DFT results

crystal	space group	system	experiment	functional	remark	ionization potential (IP) [eV]
LiH₂N	C2/c, No. 15	freestanding sheet, 3 layers	-	HSE06+D3	-	5.18
BiCdBaF	-	(100) thin film, about 9 Å thick (on the ordered crystal's own axes), with Sb for the outermost Bi	-	AM05	-	2.59
ordered SnS₀.₅Se₁.₅	Cm, No. 8	freestanding sheet, 1 layer	-	HISS	doubtful	6.88
(010)-oriented SrSbO₂Cl surface	P2₁/m, No. 11	6.2 Å film	-	PBEsol	-	5.30
ReSeTe	-	point defect V_{Se}⁰ (site 1 of 2) in a sheet, 36-atom cell	-	HSE06	-	4.98
Na4OI2	I4/mmm	(100) surface, 6.9 Å film	-	MS-PBEl	-	4.26
BaBe2N2	I4/mcm	(101) surface, 9.3 Å film	-	r2SCAN	-	3.18
(101̄0)-oriented BiNaK₂ surface	P6₃/mmc, No. 194	9.8 Å film	-	HSE06	-	2.60
(010)-oriented AlIn₂Sb₃ surface	Imm2, No. 44	6.8 Å film	-	HSE06@PBE	-	4.97
(100)-oriented Pb₃SSeTe surface	C2/m, No. 12	6.5 Å film	-	r²SCAN+rVV10	-	4.45
(101)-oriented tetragonal rutile SnO₂ surface	-	8.0 Å film	SnO2 (P42/mnm): ionisation energy 7.9 eV (valence band maximum relative to vacuum)	HSEsol	-	8.31
(001)-oriented CdNaRbO₂ surface	C2/c, No. 15	9.6 Å film	-	HSE06	-	4.13
(100)-oriented alpha-UNa₂O₄ surface	-	8.5 Å film	-	HISS+SOC	-	7.24
(101̄0)-oriented ZnCd₂S₃ surface	P6₃mc, No. 186	6.9 Å film	-	PBEsol	-	5.85
(100)-oriented Al₂Ga₃InAs₆ surface	C2, No. 5	18.2 Å film	-	r²SCAN+D3(BJ)-ATM	-	5.31
(112̄0)-oriented Ta₂BaO₆ surface	P3̄1m, No. 162	10.7 Å film	-	r2SCAN	-	7.42
SrSnO3	R-3c	(11-20) surface, 8.6 Å film	SrSnO3 (Pnma): ionisation energy 7.923 eV (film, 11 nm, in situ UPS)	HISS	-	7.77
Mg3MoN4	C2/m	(001) surface, 12.1 Å film	-	r2SCAN	-	4.31
BiSbTe3	-	neutral Bi-on-Sb antisite in a sheet, 20-atom cell	-	PBEsol	-	5.17
ZnSnSe₂	P6₃mc, No. 186	freestanding sheet, 1 layer	-	HISS	doubtful	7.16
(110)-oriented Cu₂Tl₂GeTe₄ surface	Fmm2, No. 42	16.5 Å film	-	HISS	-	5.69
(001)-oriented CoPSe surface	P2₁3, No. 198	13.8 Å film	-	r²SCAN+rVV10	-	5.26
(112̄0)-oriented Sn₂BaTe₃ surface	P3̄m1, No. 164	9.2 Å film	-	PBEsol	-	4.07
NiTiGe	-	(110) thin film, about 8 Å thick (on the ordered crystal's own axes), with Si for the outermost Ge	-	optB88-vdW	-	3.84
(111)-oriented Cs₂PoAt₆ surface	Fm3̄m, No. 225	20.7 Å film	-	r²SCAN+D3(BJ)	-	5.60
MgCd2Cl6	-	sheet	-	HSEsol	-	8.90
(010)-oriented GaMg₂Ge surface	P2₁/m, No. 11	4.0 Å film	-	HSE06	-	4.03
Ba2TiS3Se	Immm	(010) surface, 9.8 Å film	-	HSE06	-	4.84
(0001)-oriented CdO surface	P6₃/mmc, No. 194	9.5 Å film	-	r²SCAN+D4+SOC	-	5.39
(0001)-oriented BiYO₃ surface	R3̄, No. 148	9.8 Å film	-	r2SCAN	-	6.41
PbO2	Pnma	(001) surface, 14.1 Å film	-	r2SCAN	doubtful: the cells may differ in a second way, such as a distortion that only some of them made, so their differences needn't come from the stated change	8.16
(010)-oriented Al₂InAsSb₂ surface	Imm2, No. 44	12.9 Å film	-	r²SCAN+rVV10	-	5.16